Computed values

Task: estimate the DD-RSH-CAM result for GaAlN2 (Pmn2_1) ((001) in-plane biaxial strain of -3%).
Answer: calculated direct band gap 5.046 eV

In experiments on ZnS (sphalerite, F-43m), the band gap is 3.6 eV (at Γ).
Task: estimate the HSE06 hybrid DFT result for 9R-zinc monosulfide (R3m).
Answer: calculated direct band gap 3.439 eV

Task: estimate the HSEsol result for CdSnS2 (C2/m) (same cell size and shape as PbSnS2).
Answer: calculated direct band gap 1.264 eV

Task: estimate the sX-LDA result for TlGaSSe (P6_3mc).
Answer: calculated direct band gap 0.527 eV

Q: What does M05-2X give for Mg3Te2S (Cc) (+1.5% (001) biaxial strain, out-of-plane dimension fixed)?
A: The calculated direct band gap is 5.008 eV.

Task: estimate the rev-vdW-DF2 result for 3R-MoSSe (R3m) (-0.75% biaxial strain in the (0001) plane).
Answer: calculated direct band gap 1.680 eV

Measurements on GeS (Pnma) find a smallest direct gap of 1.6 eV (single crystal, room-temperature absorption).
Q: What does r2SCANh give for alpha-germanium(II) sulfide?
A: The calculated direct band gap is 1.840 eV.

Task: estimate the GW (G0W0@r2SCAN) result for K4IClBr2 (I-4) (+2.25% (001) biaxial strain, out-of-plane dimension fixed).
Answer: calculated direct band gap 6.802 eV

Task: estimate the TPSSh result for V2S5 (vanadium(V) sulfide) (P2_1/m).
Answer: calculated direct band gap 0.324 eV

Task: estimate the HSE06 hybrid DFT result for In3GaO6 (Cmc2_1) (at a pressure of 12 GPa).
Answer: calculated direct band gap 2.592 eV

Q: What does HSE06 hybrid DFT give for TlHCl2 (R-3m)?
A: The calculated direct band gap is 5.060 eV.

Task: estimate the HISS+SOC result for Mg3AlGaSe6 (R3m).
Answer: calculated direct band gap 0.717 eV